Calculated properties

We ran PET-OMat-S (machine-learned potential) on Ga$_5$Al$_3$Sb$_4$As$_4$ (Amm2, orthorhombic) (+3% uniaxial strain along [100], other dimensions held) and found that its energy relative to the unstrained structure is 7.375 meV atom⁻¹ and its axial stress under uniaxial loading (tensile positive) is 2.843 GPa.
We ran PET-OMAD-S (machine-learned potential) on MgZnIn4O8 (F-43m) (-1.5% uniaxial strain along [111]) and found that its energy relative to the unstrained structure is 1.609 meV atom⁻¹ and its axial stress under uniaxial loading (tensile positive) is -2.703 GPa.
We ran PET-MAD-S 1.6 (machine-learned potential) on FrCdI$_3$ (Pm$\bar{3}$m, cubic) and found that its polycrystalline Poisson's ratio ν (Hill average) is 0.278, its longitudinal sound velocity v$_l$ (polycrystalline) is 2.557 km/s, its v$_t$ (polycrystal) is 1.419 km/s and its Θ$_D$ (elastic) is 134.6 K.
When CdZnTe2 (Pmc21) (+3% shear strain between [100] and [001]) is calculated with DFT-PBEsol (remark: doubtful), the relative permittivity ε$_r$ (electronic contribution, averaged over directions) is 8.773 and the directionally averaged long-wavelength refractive index is 2.962.
When beta-beryllium oxide (-2% biaxial strain in the (110) plane) is calculated with GW (G₀W₀@r2SCAN), the computed band gap E$_g$ is 10.6 eV. Experiment gives unstrained BeO (wurtzite, P63mc) a band gap of 10.6 eV.
We ran MS1 on YHfIr$_2$ (P4/mmm, tetragonal) and found that its density of states N(E) averaged over approximately E$_F$ ± 0.2 eV is 0.611 states/eV per atom and its Fermi velocity averaged over the Fermi surface is 3.752 10⁵ m/s.
When MgRh5 (P-62m) is calculated with PBEsol+SOC, the density of states N(E) averaged over approximately E$_F$ ± 0.2 eV is 1.227 states/eV per atom.
We ran DFT-PBEsol on YCuSnSe$_3$ (Ama2, orthorhombic) and found that its m$_e$* is 0.45 m0.
When LaGaSe2 (Pmn21) is calculated with DFT-PBEsol, the cell parameter a is 4.278 Å, the unit cell dimension b is 7.678 Å, the c lattice constant is 5.828 Å, the mass density is 6.360 g/cm3 and the average nearest-neighbour interatomic distance is 2.721 Å.
We ran DFT-PBEsol on BaPbTi2O6 (P4mm) and found that its wavenumber of the lowest-lying optical phonon at the Brillouin zone centre (negative if imaginary) is -92.11 cm⁻¹.
When zinc telluride (P6$_4$22, hexagonal) (-2.4% uniaxial strain along [1-100]) is calculated with PET-MAD-S 1.6 (machine-learned potential), the energy relative to the unstrained structure is 3.680 meV atom⁻¹ and the axial stress under uniaxial loading (tensile positive) is -1.842 GPa.
When ScMnAu$_4$ (P4/mmm, tetragonal) is calculated with PBEsol+SOC, the net magnetic moment μ is 0.6 μB per atom.